Calculations on Be substituting for Ga (site 3 of 4) in In4Ga4P3As5 (P3m1) (1 in 12) with MACE-MPA-0+D3(BJ) (machine-learned potential) yield a substitution energy of 0.60 eV.
With DFT-PBEsol, we obtain for S substituting for Te (site 2 of 5) in Pb8Sn2Se5Te5 (P1) (1 in 10) a lattice constant a of 4.399 Å, a unit cell dimension b of 7.617 Å, a unit cell dimension c of 18.12 Å, an average nearest-neighbor distance at the 6-coordinate dopant site of 3.045 Å and a change in average atomic volume of -1.116 %.
Calculations on the (010) surface of RbLiCdS2 (C2/m) (6.3 Å film) with HISS yield a valence band maximum below the vacuum level of 5.22 eV.
With DFT-PBEsol, we obtain for Hf5ZrMnZn5 (Imm2) a formation energy per atom of -0.23 eV atom⁻¹.
With DFT-PBEsol, we obtain for FeCo4 (P-6m2) a formation energy per atom of 0.04 eV atom⁻¹.
With DFT-r2SCAN, we obtain for Mn3SnC (Pm-3m) a lattice constant a of 4.146 Å. In the lab, it shows a = 3.997 Å (cubic antiperovskite, 300 K, powder XRD).
Calculations on a neutral C vacancy in Ti3ZnC2 (P63/mmc) (48-atom cell, from the pure elements) with DFT-HSE06 (remark: doubtful: it includes the strain energy of another functional's geometry) yield a formation energy E_f of 2.77 eV.
With r2SCAN+D3(BJ), we obtain for I substituting for S (site 1 of 3) in ordered HfS0.6Se1.4 (P3m1) (1 in 9) (remark: doubtful: the moment doesn't fit the electron count, so bands are partly filled on this k-mesh) a computed width of the largest electronic gap close to E_F of 0.327 eV and a computed E_gap (HOMO-LUMO) of 0.000 eV.
With DFT-HSE06, we obtain for Sc3Sb2S (P-3m1) a computed band gap of 0.00 eV.
Calculations on the (10-10) facet of Ba2CuZn (P63/mmc) (7.7 Å film) with DFT-r2SCAN yield a mean nearest-neighbour (NN) spacing of 2.916 Å, a height difference between the highest and lowest nuclei in the film of 6.603 Å and a smallest interatomic separation of 2.538 Å.
Calculations on CaYO2Cl (C2/m) with DFT-r2SCAN yield a formation energy per atom of -3.39 eV atom⁻¹.
With DFT (LDA), we obtain for Fe2ZnAl (I-4m2) an average DOS within approximately ±0.2 eV of the Fermi level of 0.807 states/eV per atom, an average v_F of 3.144 10⁵ m/s, a spin polarization ratio near the Fermi energy of -40.02 % and a largest local magnetic moment (spin contribution) of 2.081 Bohr magnetons.
Calculations on a neutral Hf vacancy (site 2 of 4) in a sheet of Hf4S7Se (36-atom cell) with HSE12 (remark: doubtful) yield an electron affinity χ of 6.66 eV.
Calculations on Mg substituting for In (site 4 of 6) in In6PAs4Sb (P3m1) (1 in 18) with DFT-PBEsol (remark: doubtful) yield a total spin moment per cell of 0.291 Bohr magnetons and a largest local magnetic moment (spin contribution) of 0.022 Bohr magnetons.
Calculations on Ca3GeN3 (R-3) with vdW-DF3-opt2 yield a directional harmonic mean hole mass ⟨1/m_h*⟩⁻¹ of 1.397 m_e.
With vdW-DF2, we obtain for SrMg4La (F-43m) an average DOS within approximately ±0.4 eV of the Fermi level of 0.867 states/eV per atom.